r²SCAN+rVV10 predicts that a (11-3) slab of Zr4HfO (C2/c, monoclinic) has a surface energy σ of 2.21 J/m^2.
DFT (r2SCAN) predicts that a (10-14) slab of La2CCl (R-3m, rhombohedral) has a vacuum work function of 1.63 eV.
r²SCAN+rVV10 gives Cd4Zr3 (I4/mmm, tetragonal) a modulus of rigidity of 38 GPa and a Young modulus of 100 GPa.
In the lab, RbB3O5 (P212121) shows a volume of 12.39 Å³/atom (diffraction). DFT (r2SCAN) gives RbB3O5 (P212121) a V/N of 12.5 Å^3/atom.
r²SCANh gives NbSn7Zn8Cu16S32 (Cm, monoclinic) a calculated bandgap energy of 1.00 eV.
DFT-PBEsol predicts that La3Mg7Ir4 (C2/m) has a ΔEf of -0.40 eV per atom.
DFT (r2SCAN) gives BiNd3O6 (Ia-3, cubic) a V/N of 17.2 Å^3/atom.
DFT (r2SCAN) predicts that a (21-31) slab of GaIn3O6 (R-3, rhombohedral) has a surface energy σ of 1.26 J/m^2.
DFT (r2SCAN) predicts that BiLaCa (I4/mmm, tetragonal) (elements: metals) has an E_form of the lowest-energy stoichiometric antisite pair of 0.70 eV.
hybrid DFT (HSE06) gives Ti4ZrPb5O15 (Cmm2, orthorhombic) a V/N of 13.7 Å^3/atom.
DFT (r2SCAN) predicts that a (111) slab of PbMoTi2 (Fm-3m, cubic) has a vacuum work function of 4.11 eV.
r²SCAN+rVV10 predicts that a (110) slab of L21 SnFeRu2 has a surface energy σ of 2.35 J/m^2.
r²SCAN+U gives NiLiBO3 (C2/c, monoclinic) a V/N of 9.3 Å^3/atom.
DFT (r2SCAN) predicts that the (0001) surface of Zr2Zn3Ga (R-3m) has a surface energy σ of 1.59 J/m^2.
DFT (r2SCAN) predicts that a neutral S vacancy in BaMg2S3 (Immm) (S-rich) has an E_f of 4.59 eV.
DFT (r2SCAN) gives a H interstitial (H_i) in PtTiSi (Pnma, orthorhombic) a H–host binding energy for a single guest atom of -0.31 eV, a volume occupied by a single inserted H atom of 1.6 Å^3 and a change in total magnetization of the cell upon insertion of one H atom of 0.00 μ_B.
r²SCAN+rVV10 predicts that CdS2O6F2 (P-3, trigonal) has a modulus of rigidity of 11 GPa and a Young modulus of 28 GPa.
r²SCAN+rVV10 gives the (110) surface of HfZrOs2 (Fm-3m) a surface energy σ of 2.99 J/m^2.
r²SCAN+rVV10 gives SnAl2Te (I-42d, tetragonal) a net magnetic moment μ of 0.00 Bohr magnetons per atom.
r²SCAN+rVV10 predicts that Hg2SiS4 (I-4, tetragonal) has a net magnetic moment μ of 0.00 Bohr magnetons per atom.
DFT (r2SCAN) predicts that IrScSi2 (Pnma, orthorhombic) has a V/N of 15.2 Å^3/atom.
DFT-PBEsol gives Ho2GaSi (P21/m) an incompressibility of 87 GPa.
When CrLa2O6 (C2/c) is measured, the band gap is 2.39 eV (powder, diffuse reflectance absorption edge). TASK predicts that CrLa2O6 (C2/c, monoclinic) has a calculated bandgap energy of 2.36 eV.
DFT (r2SCAN) predicts that a (110) slab of beta-NiMn (remark: on (110), C next to Mn, H to Mn and Ni) has a dissociation barrier of adsorbed CH4 (r2SCAN) of 1.02 eV, a r²SCAN barrier height Eb for dissociative chemisorption of gaseous CH4 of 0.955 eV and an energy of the CH4 dissociation transition state with the r2SCAN functional of 0.95 eV.